Simulation summary

[DFT (r2SCAN)] calcium chromium titanium oxide Ca2CrTiO6 [P2_1/c]: theoretical density = 4.25 g/cm3, cohesive energy (E_coh) = 6.00 eV atom⁻¹
[DFT (r2SCAN)] Mn3PtC [P4/mmm]: formation energy per atom = -0.24 eV atom⁻¹
[DFT (PBE)] Ta3Ru2Si3 [Cmcm]: cell volume per atom = 15.1 A^3/atom
[DFT (r2SCAN)] URhGe [P-62m], species: O2: energy release (−ΔE) on reactive uptake of O2 = 10.17 eV per molecule, O2 uptake by weight in the first reaction step = 3.9 %
[r2SCAN+rVV10] UNiBeTe [P21/m]: theoretical density = 9.33 g/cm3, energy above the convex hull of competing phases = 163 meV/atom, cohesive energy (E_coh) = 4.85 eV atom⁻¹, electronic DOS g(E_F) = 0.48 per eV per atom
[r2SCANh] Zn2SiS4 [I-4]: formation energy per atom = -0.90 eV atom⁻¹
[DFT (r2SCAN)] Sr4Zn3Ga5 intermetallic [P-6m2]: theoretical density = 4.88 g/cm3, cohesive energy (E_coh) = 2.60 eV atom⁻¹
[hybrid DFT (HSE06)] nickel perchlorate (Ni(ClO4)2) [R-3]: theoretical smallest valence-to-conduction band separation at the same k-point = 5.66 eV
[DFT (r2SCAN)] ordered NiSn0.25Ge0.5Si0.25 [Pm]: incompressibility = 137 GPa
[r2SCAN+rVV10] K2Ti5O8N2 [C2/m]: formation energy per atom = -2.79 eV atom⁻¹
[DFT (PBE)] bismuth copper oxide BiCu2O4 [I4_1/a]: maximum magnetic moment on an individual atom = 0.13 Bohr magnetons, magnetic polarization J = 0.07 T, spin polarization ratio at the Fermi energy (absolute value) = 51 %, energy by which FM order is favored over the best competing order = 0.0 meV per magnetic atom
[r2SCAN+rVV10] ordered BiOI0.5Cl0.5 [P4mm]: theoretical bandgap = 1.87 eV [observed: BiOI0.5Cl0.5 (alloy, P4/nmm): band gap = 1.86 eV (optical absorption edge)]
[DFT (r2SCAN)] Ta3VRe2Al2 intermetallic [C2]: theoretical bandgap = 0.00 eV
[DFT (r2SCAN)] Pb6As2S11 [P-3]: cell volume per atom = 30.8 A^3/atom
[r2SCAN+rVV10] Na2GeS3 [Cc]: net spin moment = 0.00 μB/atom
[hybrid DFT (HSE06)] potassium sodium indium arsenide K2NaInAs2 [Ibam]: theoretical smallest valence-to-conduction band separation at the same k-point = 1.42 eV